Simulation summary

Formula & Space group & System & Theory & Remark & Result & measured \\
\hline
Zr$_2$Ni & #140 & -1.2% biaxial strain in the (001) plane & DFT (LDA) & - & volume 17.0 Å³/atom & unstrained Zr2Ni (I4/mcm): volume = 18.32 Å³/atom (diffraction) \\
In$_2$AlN$_3$ & #156 & - & DFT-PBE & - & hole mass (harmonic mean over directions) 0.204 m_e & - \\
Cs$_2$TlGaBr$_3$F$_3$ & #160 & - & DFT-PBE & - & calculated smallest direct gap 1.524 eV & - \\
BN & #187 & - & vdW-DF-cx & - & calculated band gap 4.15 eV & optical gap = 6.04 eV (deep-UV cryogenic micro-photoluminescence of the exciton) \\
LiCrSSe & #160 & - & mBJ & - & calculated band gap 1.53 eV & - \\
Ti4In2BO & P-3m1 & - & DFT-PBE & doubtful: it includes the strain energy of another functional's geometry & energy of formation -0.85 eV/atom & - \\
Bi$_2$BrICl$_4$ & - & 2D form, +1.5% biaxial strain in its plane & RPBE & - & calculated band gap 2.97 eV & - \\
TaNbP2 & Imm2 & +0.8% biaxial strain in the (001) plane & DFT-PBE & - & lattice constant a 3.358 Å; lattice constant b 3.373 Å; lattice constant c 11.35 Å; density 8.671 g/cm³; mean distance to the nearest neighbour 2.542 Å; shortest distance from P to its first shell of neighbours 2.541 Å & - \\
AuInFe$_4$Se$_8$ & #216 & - & MACE-MPA-0 (machine-learned potential) & - & bulk modulus 40 GPa & - \\
Mg2Zn2S3Se & Amm2 & +2% biaxial strain in the (100) plane, other dimensions held & DFT-PBE & - & calculated smallest direct gap 1.866 eV & - \\
B20 NiSi & - & +1% biaxial strain in the (001) plane & DFT (LDA) & - & volume 11.0 Å³/atom & unstrained NiSi (Pnma): volume = 12.09 Å³/atom (diffraction) \\
PtPd$_2$ & #164 & - & LAK & - & density of states within about 0.2 eV of the Fermi level 1.759 states/eV per atom; mean Fermi velocity 3.200 10⁵ m/s & - \\
Ba2CoSi2O7 & P-421m & - & DFT-PBE & - & calculated band gap 0.99 eV & - \\
Hf3ZrC4 & R-3m & -2.25% uniaxial strain along [0001] & DFT-PBEsol & - & density of states within about 0.2 eV of the Fermi level 0.143 states/eV per atom & - \\
Cd2STe & P-4m2 & +1.5% biaxial strain in the (110) plane & PET-OMat-S (machine-learned potential) & - & lowest optical phonon at the zone centre (negative if imaginary) 41.34 cm⁻¹ & - \\
C5Si7 & Cm & - & DFT-PBEsol & - & mean distance from the C site to its 4 nearest neighbours 1.847 Å & - \\